HgPbO<sub>3</sub>(11-20) slab [R-3, rhombohedral], 5.8 Å thick; GGA-PBEsol; theoretical smallest direct gap: 0.708 eV
SrSbO2Cl [Cmcm], (100) surface, 11.3 Å film; GGA-PBEsol; theoretical smallest direct gap: 1.838 eV
SiSn [Pnnm], (100) surface, 12.0 Å film, hydrogen-capped; HSE; theoretical smallest direct gap: 1.728 eV; excess energy per unit surface area vs. the bulk and free H<sub>2</sub> molecules: 0.495 J m⁻²
ordered Ba<sub>0.5</sub>Sr<sub>0.5</sub>Cl<sub>2</sub>(11-20) slab [R-3m, rhombohedral], 7.5 Å thick; GGA-PBEsol; theoretical smallest direct gap: 4.548 eV
AgTeI [C2/m, monoclinic]; GGA-PBEsol; theoretical smallest direct gap: 0.634 eV
CdGe<sub>2</sub>O<sub>5</sub>(100) slab [P-1, triclinic], 9.7 Å thick; HSEsol; theoretical smallest direct gap: 3.393 eV
BeGeN<sub>2</sub>(100) slab [Pna2<sub>1</sub>, orthorhombic], 5.1 Å thick; HSE; theoretical smallest direct gap: 3.340 eV; vs experiment: bulk BeGeN2 (Pmc21): band gap 4.9 eV (powder, diffuse reflectance)
MoTe2 [P-6m2], sheet, 3 layers; HISS+SOC; theoretical smallest direct gap: 1.145 eV; hole effective mass m<sub>h</sub>* harmonically averaged over directions: 0.414 m_0; vs experiment: MoTe2 (P63/mmc): smallest direct gap 1.06 eV (roughly, as the A exciton's energy, at an unstated temperature, by spectroscopic ellipsometry, on exfoliated multilayer flakes)
SrYCuSe3 [P21/m], (001) surface, 8.7 Å film; r²SCAN; theoretical smallest direct gap: 1.513 eV
BaAl<sub>2</sub>S<sub>4</sub>, (100) slab, ~8 Å thick, indexed on the ordered crystal's axes; HISS; theoretical smallest direct gap: 5.024 eV
Ga<sub>3</sub>B<sub>2</sub>P<sub>3</sub>Sb<sub>2</sub>(11-20) slab [R3m, rhombohedral], 7.5 Å thick; vdW-DF2; theoretical smallest direct gap: 0.946 eV
Ba<sub>2</sub>AuP(11-20) slab [R-3m, rhombohedral], 4.6 Å thick; HSEsol+SOC; theoretical smallest direct gap: 1.592 eV
orthorhombic KCNS(010) slab, 6.6 Å thick; revTPSS; theoretical smallest direct gap: 4.622 eV
ZrGeSSe<sub>3</sub> [Cmc2<sub>1</sub>, orthorhombic], atomically thin sheet, 2 ML; HSE03; theoretical smallest direct gap: 1.457 eV
CuBiSF<sub>2</sub> [Cmcm, orthorhombic]; HSE; theoretical smallest direct gap: 3.354 eV
LiAg<sub>3</sub>Cl<sub>4</sub>(100) slab [I-42m, tetragonal], 8.7 Å thick; HISS+SOC; theoretical smallest direct gap: 4.091 eV
CsNa<sub>2</sub>Bi(110) slab [Fm-3m, cubic], 8.6 Å thick; HSE (remark: doubtful: the gap is so narrow that the bands may be crossed or inverted); theoretical smallest direct gap: 0.064 eV
MgHfO<sub>3</sub> [R-3, rhombohedral]; HSEsol; theoretical smallest direct gap: 6.660 eV
SiP [R-3m, rhombohedral], atomically thin sheet, 3 ML; HISS; theoretical smallest direct gap: 3.045 eV; vs experiment: bulk SiP (Cmc21): band gap 1.71 eV
Rb<sub>2</sub>ZnAsH(010) slab [P2<sub>1</sub>/m, monoclinic], 8.4 Å thick; GGA-PBEsol; theoretical smallest direct gap: 1.179 eV
ordered Cs<sub>0.5</sub>Li<sub>0.5</sub>Cl [P4/nmm, tetragonal]; HSE; theoretical smallest direct gap: 6.619 eV
Mg<sub>3</sub>Zn<sub>3</sub>S<sub>5</sub>Se(010) slab [Cm, monoclinic], 17.7 Å thick; HSE12; theoretical smallest direct gap: 4.024 eV
In2Al3P2As3 [Imm2], (100) surface, 4.1 Å film; TASK; theoretical smallest direct gap: 2.642 eV
GaAlAsSb(11-20) slab [R3m, rhombohedral], 10.4 Å thick; GGA-PBEsol; theoretical smallest direct gap: 0.785 eV